Simulation summary

crystal; space group; system; functional; remark; result; experiment
TiNbAlC; P63mc; -; GGA-PBEsol; -; atomic volume 14 Å^3/atom; -
Li6S2HBr; C2; -; GGA-PBEsol; -; hole eff. mass (directional harmonic avg.) 1.322 m_e; -
Rh2Co4Ni; Imm2; -2.4% biaxial strain in the (100) plane; GGA-PBE; -; "maximum first-shell Ni–neighbour separation r_max 2.703 angstrom; perpendicular strain ε⊥ along the (100) normal 1.905 %"; -
Ge2Bi2Te; -; sheet; r2SCAN meta-GGA; -; WF 4.2 eV; -
epsilon-TiH2; I4/mmm; -; GGA-PBEsol; -; bulk modulus K 151 GPa; bulk modulus 142 GPa (powder, synchrotron X-ray diffraction to 90 GPa)
ordered In0.75Ga0.25P; I-43m; -; GGA-PBE; -; lowest Γ-point phonon frequency excluding acoustic modes (imaginary reported as negative) 23.47 1/cm; -
Al6As2PSb3; Cm; -; HSE06@PBE; -; calculated electronic band gap 1.1 eV; -
CaCu5-type LaCo5; P6/mmm; -1% uniaxial strain along [1-100]; MACE-MPA-0 (machine-learned potential); -; atomic volume 15 Å^3/atom; unstrained LaCo5 (P6/mmm): volume 14.96 Å³/atom (diffraction)
h-ScN; P63/mmc; -2% uniaxial strain along [0001]; GGA-PBEsol; -; lowest Γ-point phonon frequency excluding acoustic modes (imaginary reported as negative) 286.4 1/cm; -
Sn3SiC4; Amm2; Ima2 order; GGA-PBEsol; doubtful: it includes the strain energy of another functional's geometry; relative energy vs. P-43m ordering 33.23 meV/atom; -
MgB2ZrO6; R-3; -; GGA-PBE; -; atomic volume 10 Å^3/atom; -
In4SeS3; Pm; -; DFT-LDA; -; hole eff. mass (directional harmonic avg.) 0.271 m_e; -
PdNi7Ge4Si4; Pm; +2.25% biaxial strain in the (001) plane; MACE-MPA-0 (machine-learned potential); -; atomic volume 14 Å^3/atom; -
SrNi2As2; I4/mmm; +1% biaxial strain in the (001) plane; PET-MAD-S 1.6 (machine-learned potential); -; "ΔE vs. the undeformed cell 1.409 meV/atom; half-trace of the in-plane stress tensor (compression negative) 1.232 GPa"; -
In4TeSeS2; P3m1; -1.5% biaxial strain in the (0001) plane; HSE03; -; calculated minimum direct energy gap 0.675 eV; -
ordered Si0.5Ge0.5; R-3m; +3% uniaxial strain along [11-20], other dimensions held; Tersoff (force field); without LO-TO splitting; maximum zone-center phonon frequency (no LO-TO splitting) 489 1/cm; Si0.5Ge0.5 (diamond-type random alloy, Fd-3m): highest zone-centre phonon 490 cm⁻¹ (film, 300 K, Raman scattering)
ZnBi2Te4; -; two-dimensional crystal, +1.2% biaxial strain in its plane; DFT-LDA; -; electron effective mass 0.22 m_e; -
Hg3SeTe2; I-4m2; -; GGA-PBEsol; doubtful; "G_VRH 13.22 GPa; Young's modulus E in the Hill approximation 36.11 GPa; c11 68.15 GPa; c12 27.71 GPa; c13 39.45 GPa; c33 53.71 GPa"; -
ordered Cd0.75Hg0.25Se0.5Te0.5; Pmm2; -; DFT-LDA; -; atomic volume 30 Å^3/atom; -
CoAgCu3; Imm2; -0.5% uniaxial strain along [010]; GGA-PBE; -; "density of electronic states g(E) within roughly 0.2 eV on either side of the Fermi level 0.903 states/eV per atom; spin polarization P close to the Fermi level -64.86 %; largest local magnetic moment (spin contribution) 1.618 Bohr magnetons; ΔE vs. the undeformed cell 0.045 meV/atom; uniaxial tensile stress (negative in compression) -0.170 GPa"; -
Tl3Al; P-6m2; -; PET-OMat-S (machine-learned potential); -; atomic volume 28 Å^3/atom; -
PbTaCSn; P3m1; -; GGA-PBE; -; formation energy from the elements 0.7 eV/atom; -
MgZn5S6; Cm; -; PET-OMat-S (machine-learned potential); -; formation energy from the elements -0.9 eV/atom; -
Co2NiCu; P-6m2; -; DFT-LDA; -; "density of electronic states g(E) within roughly 0.2 eV on either side of the Fermi level 0.962 states/eV per atom; mean Fermi speed 3.085 10⁵ m/s; spin polarization P close to the Fermi level -66.45 %; largest local magnetic moment (spin contribution) 1.717 Bohr magnetons"; -
ordered Sn0.5Ge0.5Sb2S4; Cm; -; GGA-PBE; -; average first-shell bond length around the S site 2.769 angstrom; -
ordered Hf0.5Zr0.5GeO4; I-4; -1.5% uniaxial strain along [110], other dimensions held; GGA-PBE; -; "mean nearest-neighbor separation 1.843 angstrom; minimum distance from Hf to its nearest neighbors 2.112 angstrom; maximum first-shell Hf–neighbour separation r_max 2.269 angstrom"; -
A15 Nb3Ge; Pm-3n; +1% biaxial strain in the (110) plane; PET-OMat-S (machine-learned potential); -; atomic volume 17 Å^3/atom; unstrained Nb3Ge (Pm-3n): volume 17.25 Å³/atom (diffraction)
FePt2; I4/mmm; -; GGA-PBE; -; "theoretical density 16.98 g/cc; mean nearest-neighbor separation 2.662 angstrom; lattice constant a 2.749 angstrom; c 11.54 angstrom; average distance from the Pt site to its 12 nearest neighbors 2.766 angstrom"; -
SbNbF8; C2/m; -; PBE+D3(BJ); -; density of electronic states g(E) within roughly 0.2 eV on either side of the Fermi level 0.257 states/eV per atom; -
Sr4MgTi3O10; I4/mmm; -; GGA-PBEsol; -; magnetic moment 0.0 μB/atom; -
Sr2CaZr2O7; I4mm; -; r2SCAN meta-GGA; -; hole eff. mass (directional harmonic avg.) 1.414 m_e; -
ordered In0.5Ga0.5P0.5As0.5; R3m; -; SevenNet-l3i5 (machine-learned potential); -; atomic volume 25 Å^3/atom; -